crystal, space group, system, experiment, method, remark, result
V2NiSi6, "Immm, orthorhombic", -, -, GGA-PBEsol, -, electronic density of states near the Fermi level (within about 0.2 eV) 0.470 states/eV per atom
orthorhombic IrSi, -, -, -, GGA-PBE, -, electronic density of states near the Fermi level (within about 0.2 eV) 0.376 states/eV per atom
InLiO, "P4/mmm, tetragonal", ε_biax = +1.5% in the (110) plane, -, rSCAN, -, electronic density of states near the Fermi level (within about 0.2 eV) 0.128 states/eV per atom; ΔE vs. the undeformed cell 2.265 meV per atom; ⟨σ_∥⟩ (tension positive) 2.012 GPa
LaNiO3, "R-3c, rhombohedral", -, -, GGA-PBE, -, electronic density of states near the Fermi level (within about 0.2 eV) 0.332 states/eV per atom; spin polarization around the Fermi energy -28.67 %; max. atomic spin moment m_s 0.466 Bohr magnetons
Fe3Sn, P63/mmc, -, "ordered moment 2.27 μB (D0_19, for Fe, 77 K)", WC, -, electronic density of states near the Fermi level (within about 0.2 eV) 0.638 states/eV per atom; spin polarization around the Fermi energy -10.21 %; max. atomic spin moment m_s 2.223 Bohr magnetons
ThB6, "Pm-3m, cubic", ε_biax = +1.6% in the (001) plane, -, optB86b-vdW, -, electronic density of states near the Fermi level (within about 0.2 eV) 0.239 states/eV per atom
SnTe, "Fm-3m, cubic", in the unit cell of GeTe, -, r²SCAN, doubtful, electronic density of states near the Fermi level (within about 0.2 eV) 0.089 states/eV per atom
TaIrSi2, "Pmn21, orthorhombic", -, -, GGA-PBE, -, electronic density of states near the Fermi level (within about 0.2 eV) 0.400 states/eV per atom
NbMoCN, "P3m1, trigonal", ε_biax = -2.4% in the (0001) plane, -, GGA-PBE, -, electronic density of states near the Fermi level (within about 0.2 eV) 0.249 states/eV per atom; ΔE vs. the undeformed cell 26.52 meV per atom; ⟨σ_∥⟩ (tension positive) -17.01 GPa
CSi7, "R3, rhombohedral", ε_biax = +0.8% in the (0001) plane, -, GGA-PBE, -, electronic density of states near the Fermi level (within about 0.2 eV) 0.121 states/eV per atom; ΔE vs. the undeformed cell 1.235 meV per atom; ⟨σ_∥⟩ (tension positive) 1.552 GPa
LaCuGa3, "I-4m2, tetragonal", -, -, PBE+D3, -, electronic density of states near the Fermi level (within about 0.2 eV) 0.265 states/eV per atom
Pb2TaSnO6, "P4/mmm, tetragonal", -, -, DFT-LDA, -, electronic density of states near the Fermi level (within about 0.2 eV) 0.289 states/eV per atom
Co2NiAl6, "P-3m1, trigonal", -, -, DFT-LDA, -, electronic density of states near the Fermi level (within about 0.2 eV) 0.573 states/eV per atom
ordered In0.5GaAl0.5Se3, "R3, rhombohedral", -, -, optB88-vdW, doubtful, electronic density of states near the Fermi level (within about 0.2 eV) 0.013 states/eV per atom
RbGaTe2, "P63/mmc, hexagonal", -, -, WC, doubtful, electronic density of states near the Fermi level (within about 0.2 eV) 0.197 states/eV per atom
AuIn3, "Pm-3n, cubic", in the unit cell of AuTl3, -, GGA-PBE, -, electronic density of states near the Fermi level (within about 0.2 eV) 0.402 states/eV per atom
Ti4IrNi3, P4/mmm, -, -, GGA-PBEsol, -, electronic density of states near the Fermi level (within about 0.2 eV) 1.272 states/eV per atom
Zr3Bi, "P63/mmc, hexagonal", -, -, DFT-LDA, -, electronic density of states near the Fermi level (within about 0.2 eV) 1.238 states/eV per atom
InBBi2, "R3m, rhombohedral", -, -, GGA-PBEsol, -, electronic density of states near the Fermi level (within about 0.2 eV) 0.500 states/eV per atom
rock salt ErSb, "Fm-3m, cubic", ε_biax = -2% in the (111) plane, "unstrained ErSb (Fm-3m): ordered moment 7 μB (powder, for Er, neutron diffraction)", GGA-PBE, -, electronic density of states near the Fermi level (within about 0.2 eV) 2.972 states/eV per atom; average v_F 1.028 10⁵ m/s; spin polarization around the Fermi energy -85.13 %; max. atomic spin moment m_s 2.551 Bohr magnetons; ΔE vs. the undeformed cell -27.08 meV per atom; ⟨σ_∥⟩ (tension positive) -0.848 GPa
LuDyFe4, "F-43m, cubic", ε_biax = -2.4% in the (001) plane, -, SCAN, -, electronic density of states near the Fermi level (within about 0.2 eV) 1.639 states/eV per atom; spin polarization around the Fermi energy 25.80 %; max. atomic spin moment m_s 5.220 Bohr magnetons
TaNb2VC2, "Cm, monoclinic", -, -, r²SCAN, -, electronic density of states near the Fermi level (within about 0.2 eV) 0.318 states/eV per atom
TiS2, Fm-3m, -, -, RPBE, doubtful, electronic density of states near the Fermi level (within about 0.2 eV) 0.913 states/eV per atom
CoCu3Al5, "P2/m, monoclinic", -, -, GGA-PBEsol, -, electronic density of states near the Fermi level (within about 0.2 eV) 0.446 states/eV per atom; spin polarization around the Fermi energy -13.71 %; max. atomic spin moment m_s 0.560 Bohr magnetons